{"compound": "BiVSe4", "space_group": "P2/m", "system": "sheet, 1 layer", "method": "LDA", "remark": "doubtful: it includes the strain energy of another functional's geometry", "heat of formation [eV/atom]": -0.29}
{"compound": "rhombohedral AuAg₆", "space_group": "R-3, No. 148", "method": "PET-OMat-S (machine-learned potential)", "heat of formation [eV/atom]": -0.03}
{"compound": "211 MAX phase Ti₂AlC", "method": "PBEsol", "heat of formation [eV/atom]": -0.76}
{"compound": "orthorhombic Hf₂ZrTiN₄", "space_group": "Pmmm, No. 47", "method": "revTPSS", "remark": "doubtful: it includes the strain energy of another functional's geometry", "heat of formation [eV/atom]": -1.84}
{"compound": "trigonal CoCuSn₂", "space_group": "P-3m1, No. 164", "method": "PBEsol", "heat of formation [eV/atom]": -0.07}
{"compound": "Ga4AlAs5", "space_group": "Imm2", "method": "PBEsol", "heat of formation [eV/atom]": -0.33}
{"compound": "monoclinic Sc₂TaNbO₈", "space_group": "P2, No. 3", "method": "PBEsol", "remark": "doubtful: it includes the strain energy of another functional's geometry", "heat of formation [eV/atom]": -3.22}
{"compound": "orthorhombic SrNbO₃", "space_group": "Pnma, No. 62", "method": "PBEsol", "heat of formation [eV/atom]": -2.98}
{"compound": "rhombohedral GeSb₂STe₃", "space_group": "R3m, No. 160", "method": "rev-vdW-DF2", "heat of formation [eV/atom]": -0.18}
{"compound": "orthorhombic Sc₃AlInN₅", "space_group": "Imm2, No. 44", "method": "r²SCAN", "remark": "doubtful: it includes the strain energy of another functional's geometry", "heat of formation [eV/atom]": -1.52}
{"compound": "Al5PAs4", "space_group": "I-4m2", "method": "PET-MAD-S 1.6 (machine-learned potential)", "heat of formation [eV/atom]": -0.64}
{"compound": "monoclinic Zr₂Pt₂SiGe₃", "space_group": "Pm, No. 6", "method": "PBE", "heat of formation [eV/atom]": -0.59}
{"compound": "HgCd2SeTe2", "space_group": "I-4m2", "method": "PBE", "heat of formation [eV/atom]": -0.39}
{"compound": "GaGeTe", "space_group": "R-3m", "method": "SevenNet-l3i5+D3(BJ) (machine-learned potential)", "heat of formation [eV/atom]": -0.22}
{"compound": "chalcopyrite In₀.₅Ga₀.₅Sb", "method": "PBE+D3(BJ)", "remark": "doubtful: it includes the strain energy of another functional's geometry", "heat of formation [eV/atom]": -0.07}
{"compound": "Ti4AlCN2", "space_group": "P3m1", "method": "PET-OMat-S (machine-learned potential)", "heat of formation [eV/atom]": -1.27}
{"compound": "Na2Li2InVO6", "space_group": "Cm", "method": "PBEsol", "heat of formation [eV/atom]": -1.95}
{"compound": "monoclinic ordered Ta₀.₆Nb₀.₄C", "space_group": "C2/m, No. 12", "method": "PBEsol", "heat of formation [eV/atom]": -0.66}
{"compound": "marcasite-type CrSb₂", "method": "PBE", "remark": "not the ground state", "heat of formation [eV/atom]": 0.10}
{"compound": "1T-HfS2", "space_group": "P-3m1", "method": "optB88-vdW", "heat of formation [eV/atom]": -1.80}
{"compound": "GaAlN2", "space_group": "P4/mmm", "method": "PET-MAD-S 1.6 (machine-learned potential)", "heat of formation [eV/atom]": -0.82}
{"compound": "Ga2AlPAs2", "space_group": "P3m1", "method": "PBEsol", "heat of formation [eV/atom]": -0.39}
{"compound": "monoclinic SnPb₂CdZnSe₅", "space_group": "Cm, No. 8", "method": "PET-OMat-S (machine-learned potential)", "heat of formation [eV/atom]": -0.48}
{"compound": "Sn2SeS3", "space_group": "R-3m", "method": "PET-MAD-S 1.6 (machine-learned potential)", "heat of formation [eV/atom]": -0.49}
{"compound": "TlAlPAs", "space_group": "P3m1", "method": "PBEsol", "heat of formation [eV/atom]": -0.11}
{"compound": "CsCdBr3", "space_group": "P63/mmc", "method": "r²SCAN", "heat of formation [eV/atom]": -1.60, "experimental value": "formation enthalpy -743 kJ/mol (powder, 298.1 K, solution calorimetry)"}
{"compound": "B2 MgAu", "space_group": "Pm-3m", "method": "PBEsol", "heat of formation [eV/atom]": -0.62}
{"compound": "tetragonal LiPN₂", "space_group": "I-42d, No. 122", "method": "PET-OMat-S+D3(BJ) (machine-learned potential)", "heat of formation [eV/atom]": -1.02}
{"compound": "MnFeTe2", "space_group": "P-3m1", "method": "RPBE", "remark": "doubtful: it includes the strain energy of another functional's geometry", "heat of formation [eV/atom]": -0.03}
{"compound": "orthorhombic Li₂HOI", "space_group": "Pnma, No. 62", "method": "PBE+D4", "remark": "doubtful: it includes the strain energy of another functional's geometry", "heat of formation [eV/atom]": -1.57}
{"compound": "orthorhombic ordered InP₀.₅Sb₀.₅", "space_group": "Pmn2₁, No. 31", "method": "PET-OMat-S+D3(BJ) (machine-learned potential)", "heat of formation [eV/atom]": -0.08}
{"compound": "Ga₆Te₃Se₂S", "system": "two-dimensional (2D) nanosheet", "method": "r²SCAN", "heat of formation [eV/atom]": -0.52}